Simulation summary

At the GGA-PBEsol level, monoclinic YSc4GaN6 (Cm, No. 8) (lattice fixed to that of YSc4InN6) shows a hole effective mass (harmonic mean over directions) of 0.395 m_e.
At the LDA level, monoclinic Si2CO6 (C2, No. 5) shows a hole effective mass (harmonic mean over directions) of 2.801 m_e, a G_VRH of 60.76 GPa and a Young's modulus (Voigt–Reuss–Hill average) of 146.8 GPa.
According to GGA-PBEsol, orthorhombic SnGe2SiO8 (Imm2, No. 44) (at 12 GPa) has a hole effective mass (harmonic mean over directions) of 1.245 m_e.
At the PBEsol+D3 level, rhombohedral zinc silicon nitride (R3m, No. 160) shows a hole effective mass (harmonic mean over directions) of 0.624 m_e, a G_VRH of 82.63 GPa, a Young's modulus (Voigt–Reuss–Hill average) of 216.3 GPa, a C11 of 331.4 GPa and a C12 of 135.3 GPa.
At the GGA-PBE level, orthorhombic MgGeN2 (Pna21) (-1.5% biaxial strain in the (001) plane) shows a hole effective mass (harmonic mean over directions) of 0.639 m_e, an elastic strain energy of 5.868 meV atom⁻¹ and an average in-plane stress (tensile positive) of -5.182 GPa.
According to AM05, monoclinic ordered In0.625Ga0.375S (C2, No. 5) has a hole effective mass (harmonic mean over directions) of 0.377 m_e.
At the LDA level, PbZnSSe (R3m) shows a hole effective mass (harmonic mean over directions) of 1.200 m_e.
According to PBE+D3, alpha-sodium aluminum dioxide (uniaxially strained by +1% along [1-100]) (remark: doubtful) has a hole effective mass (harmonic mean over directions) of 1.069 m_e.
At the PBE+D3(BJ) level, Ga2Al4As3Sb3 (Cm) (-1.5% biaxial strain in the (100) plane) (remark: doubtful) shows a hole effective mass (harmonic mean over directions) of 0.150 m_e.
At the GGA-PBE level, a sheet of HfZrSe4 (+1.2% uniaxial strain in its plane, at right angles to a shortest lattice vector) shows a hole effective mass (harmonic mean over directions) of 0.170 m_e.
When CrBr3 (R-3) is measured, the ordered moment is 2.74 μB (for Cr, extrapolated to 0 K, by neutron diffraction, on a powder). According to rev-vdW-DF2, rhombohedral chromic bromide has a hole effective mass (harmonic mean over directions) of 2.775 m_e and a highest spin magnetic moment among all atomic sites of 2.905 μ_B.
At the r2SCAN+D3(BJ) level, trigonal WMoS2Se2 (P-3m1, No. 164) shows a hole effective mass (harmonic mean over directions) of 1.104 m_e.
According to LDA, monoclinic ZrO2 (P21/c) (+2.25% biaxial strain in the (001) plane) (remark: doubtful) has a hole effective mass (harmonic mean over directions) of 2.395 m_e.
At the GGA-PBE level, rhombohedral perovskite potassium metaniobate (remark: doubtful) shows a hole effective mass (harmonic mean over directions) of 1.747 m_e.
At the rVV10 level, orthorhombic ordered GeS0.5Se0.5 (Amm2, No. 38) (remark: doubtful) shows a hole effective mass (harmonic mean over directions) of 0.172 m_e.
At the r2SCAN+rVV10 level, hexagonal K5AgTe3 (P-62m, No. 189) (remark: doubtful) shows a hole effective mass (harmonic mean over directions) of 2.100 m_e.
At the PBE+D3(BJ) level, orthorhombic GeMoN2F4 (Amm2, No. 38) (remark: doubtful) shows a hole effective mass (harmonic mean over directions) of 3.143 m_e.
According to LDA (VWN), cubic VFeSb (F-43m, No. 216) (remark: doubtful: the gap is so narrow that the bands may be inverted) has a hole effective mass (harmonic mean over directions) of 1.074 m_e.
At the vdW-DF-cx level, orthorhombic SrBaTi2O6 (Amm2, No. 38) (remark: doubtful) shows a hole effective mass (harmonic mean over directions) of 1.162 m_e.
At the RPBE level, niningerite (magnesium monosulfide) (+2.25% biaxial strain parallel to (111), zero out-of-plane strain) shows a hole effective mass (harmonic mean over directions) of 0.526 m_e.
According to GFN1-xTB (tight binding), hexagonal boron nitride (uniaxially strained by -0.75% along [1-100]) (remark: doubtful) has a hole effective mass (harmonic mean over directions) of 1.245 m_e.
According to GGA-PBEsol, orthorhombic La2LuTaO7 (Cmmm, No. 65) (remark: doubtful) has a hole effective mass (harmonic mean over directions) of 1.426 m_e.
According to LAK, monoclinic ordered Si0.5Ge2.5N4 (Pm, No. 6) (+3% biaxial strain parallel to (001), zero out-of-plane strain) has a hole effective mass (harmonic mean over directions) of 1.460 m_e.
According to GGA-PBEsol, spinel zinc gallium oxide (Fd-3m, No. 227) has a hole effective mass (harmonic mean over directions) of 1.443 m_e.
According to LDA, cubic Ba2ZrTiO6 (Fm-3m, No. 225) (ε = -1.5% along [110], all other strain components zero) (remark: doubtful) has a hole effective mass (harmonic mean over directions) of 1.153 m_e.
According to GGA-PBE, LuGaYN3 (Imm2) (remark: doubtful) has a hole effective mass (harmonic mean over directions) of 0.496 m_e.
At the LDA level, CaCO3 (Pnma) (remark: doubtful) shows a hole effective mass (harmonic mean over directions) of 2.578 m_e.
At the GGA-PBEsol level, LiSbO3 (R-3) (remark: doubtful) shows a hole effective mass (harmonic mean over directions) of 3.300 m_e.
At the LDA level, monoclinic PbZn3Se2Te2 (Pm, No. 6) (remark: doubtful) shows a hole effective mass (harmonic mean over directions) of 0.533 m_e.
At the GGA-PBE level, trigonal La3YO6 (P3m1, No. 156) (remark: doubtful) shows a hole effective mass (harmonic mean over directions) of 2.554 m_e.
At the optB88-vdW level, monoclinic SnPtS4 (C2/m, No. 12) shows a hole effective mass (harmonic mean over directions) of 0.570 m_e, a G_VRH of 24.58 GPa, a Young's modulus (Voigt–Reuss–Hill average) of 61.24 GPa and a ν_VRH of 0.246.
According to LDA, orthorhombic AlB7N8 (Pmm2, No. 25) (at 3 GPa) has a hole effective mass (harmonic mean over directions) of 1.224 m_e.